DFT results

DFT (PBEsol) gives monoclinic CrGaV2O8 (chromium gallium vanadium oxide) in C2/m a lowest optical phonon at the zone centre (negative if imaginary) of 162.3 cm⁻¹.
evGW@r2SCAN gives rhombohedral Zn3CaBa2O3S3 in R3 a calculated band gap of 4.5 eV.
DFT-LDA predicts that Ba2CrNbSO5 in I4mm (remark: not the ground state) has a largest spin moment on one atom of 2.708 μB.
MACE-MPA-0 (machine-learned potential) gives rhombohedral Al3InN3As in R3m ((0001) biaxial strain, ε = -0.75%) a lowest optical phonon at the zone centre (negative if imaginary) of 65.63 cm⁻¹.
HSE06 hybrid DFT gives tetragonal Cu2GaSi (copper gallium silicide) in P4/mmm (remark: doubtful: it includes the strain energy of another functional's geometry) a formation energy of 0.1 eV/atom.
PET-OMAD-S (machine-learned potential) predicts that orthorhombic Nb4N3 (niobium nitride) in Cmmm (remark: without LO-TO splitting) has a highest zone-center phonon of 632 cm-1.
DFT (PBEsol) gives Sc2YAlN4 in P3m1 a hole mass (harmonic mean over directions) of 0.526 m_e, a shear modulus (Hill average) of 52.17 GPa, a Young's modulus (Hill average) of 139.5 GPa, an elastic constant C11 of 214.2 GPa and an elastic constant C12 of 149.3 GPa.
HSE06 hybrid DFT gives hexagonal Cu-In compound Cu5In in P-6m2 a volume of 14 Å³/atom.
r2SCAN+D3(BJ) predicts that monoclinic VSeCl in C2/m (remark: doubtful: it relaxed to a cell whose proportions differ from the given one's by over 8%) has a largest spin moment on one atom of 1.950 μB.
PBEsol+DMFT gives trigonal MoTaSe2Te2 in P3m1 ((0001) biaxial strain, ε = -1.6%) a largest lasting moment of a d shell in the paramagnet of 0.049 μB, a largest instantaneous moment of a d shell of 1.778 μB and a mass enhancement of the quasiparticles of 1.002.
DFT (PBEsol) predicts that double perovskite WCa3O6 ([100]–[010] shear strain: +1.5%) has a calculated band gap of 3.2 eV. Experimentally, unstrained WCa3O6 (P21/c) has a band gap of 3.6 eV (powder, diffuse reflectance).
r2SCAN+D4 gives trigonal Ga2SeS in P3m1 (uniaxially strained by +1.5% along [1-100]) an energy relative to the unstrained cell of 1.636 meV/atom and a uniaxial stress, positive in tension of 1.502 GPa.
r2SCAN+rVV10 gives monoclinic H4SnN2F2 in C2/m (remark: doubtful: it includes the strain energy of another functional's geometry) a formation energy of -1.1 eV/atom.
DFT-LDA gives tetragonal CdMgGe2P4 in I-4 a hole mass (harmonic mean over directions) of 0.248 m_e.
r2SCAN meta-GGA gives trigonal Mg-Pd-Cu compound Mg6Pd2Cu in P-3m1 a density of 4.477 g/cm³, a mean distance to the nearest neighbour of 2.677 Å, a lattice constant a of 4.589 Å, a lattice constant c of 8.586 Å and a mean distance from the Cu site to its 8 nearest neighbours of 2.707 Å.
WC predicts that hexagonal SiO2 in P6_322 ([11-20]–[1-100] shear strain: +1.12%) has an energy relative to the unstrained cell of -1.897 meV/atom and a shear stress of 0.539 GPa.
r2SCAN meta-GGA predicts that rhombohedral Mg-Rh compound MgRh5 in R32 (at 6 GPa) has a lattice constant a of 4.685 Å, a lattice constant c of 12.95 Å, a density of 10.91 g/cm³, a mean distance to the nearest neighbour of 2.634 Å, a shortest distance from Mg to its first shell of neighbours of 2.665 Å and a longest distance from Mg to its first shell of neighbours of 2.705 Å.
r2SCAN meta-GGA predicts that YNi3Au2 in P6/mmm has a volume of 16 Å³/atom.
HSE06 hybrid DFT gives trigonal PtHf3S3Se5 in P3m1 ((0001) biaxial strain, ε = +2%) a calculated band gap of 0.9 eV.
PBEsol+DMFT predicts that cubic Mg-Zr-Ir-Co compound MgZrIrCo in F-43m has a largest lasting moment of a d shell in the paramagnet of 0.234 μB, a largest instantaneous moment of a d shell of 1.430 μB and a mass enhancement of the quasiparticles of 1.448.
SCAN gives tetragonal Zr-Ti-Cu-Ag compound Zr6Ti4CuAg in I4/mmm (remark: doubtful: it includes the strain energy of another functional's geometry) a formation energy of 0.0 eV/atom.
HSE06 hybrid DFT gives Ag2SnF6 in P-31m a calculated band gap of 3.2 eV.
r2SCAN meta-GGA predicts that orthorhombic K2PtS2 (potassium platinum sulfide) in Cmc2_1 (at 2 GPa) has a volume of 24 Å³/atom. As measured, K2PtS2 (Immm) at ambient pressure has a volume of 23.82 Å³/atom (diffraction).
DFT (PBEsol) gives tetragonal HfGeO4 in I4_1/amd an electron effective mass of 0.44 m_e.